TiMn$_2$ (P6$_3$/mmc, hexagonal) | LDA (remark: doubtful: it includes the strain energy of another functional's geometry) | formation energy from the elements: -0.33 eV per atom [measured: formation enthalpy -86.75 kJ/mol (298 K, drop calorimetry)]
WTaSi$_4$ (Cmme, orthorhombic) | PET-OMAD-S (machine-learned potential) | formation energy from the elements: -0.47 eV per atom
SnBiSbSe$_4$ (R3m, rhombohedral) | rev-vdW-DF2 | formation energy from the elements: -0.15 eV per atom
Hf$_2$ZrGeO$_8$ (P-4m2, tetragonal) | MACE-MPA-0 (machine-learned potential) | formation energy from the elements: -3.03 eV per atom
LaYAl$_2$O$_6$ (P4/mmm, tetragonal) | revPBE (remark: doubtful: it includes the strain energy of another functional's geometry) | formation energy from the elements: -3.12 eV per atom
NiAs-type IrSn | LDA (remark: doubtful: it includes the strain energy of another functional's geometry) | formation energy from the elements: -0.10 eV per atom
CdAl5 (P2/m) | MACE-MPA-0 (machine-learned potential) | formation energy from the elements: 0.08 eV per atom
Ga$_4$HfO$_8$ (C2/m, monoclinic) | RPBE (remark: doubtful: it includes the strain energy of another functional's geometry) | formation energy from the elements: -1.96 eV per atom
barium monosulfide (P6$_3$/mmc, hexagonal), relaxed from the NiAs structure type | PET-OMAD-S (machine-learned potential) | formation energy from the elements: -2.01 eV per atom [measured: BaS (Fm-3m): formation enthalpy -110 kcal/mol, or -2.39 eV/atom (298 K)]
Er$_6$Mn$_{22}$Al (Fm-3m, cubic) | PBE | formation energy from the elements: -0.01 eV per atom
LaBiAl2O6 (I-42m) | PBE | formation energy from the elements: -2.63 eV per atom
cubic ZrO2 (Fm-3m) | PBEsol | formation energy from the elements: -3.51 eV per atom [measured: ZrO2 (P21/c): formation enthalpy -1101 kJ/mol (at 298.15 K)]
Ba2ZrTiO6 (P4/mmm) | PBEsol | formation energy from the elements: -3.33 eV per atom
Ni$_2$GaAl$_2$Pb$_5$ (Imm2, orthorhombic) | PBE | formation energy from the elements: 0.07 eV per atom
Ge4SSe3 (Cm) | PET-MAD-S 1.6 (machine-learned potential) (remark: doubtful: it includes the strain energy of another functional's geometry) | formation energy from the elements: -0.19 eV per atom
HfPtSe$_4$ (C2/m, monoclinic) | rev-vdW-DF2 | formation energy from the elements: -0.77 eV per atom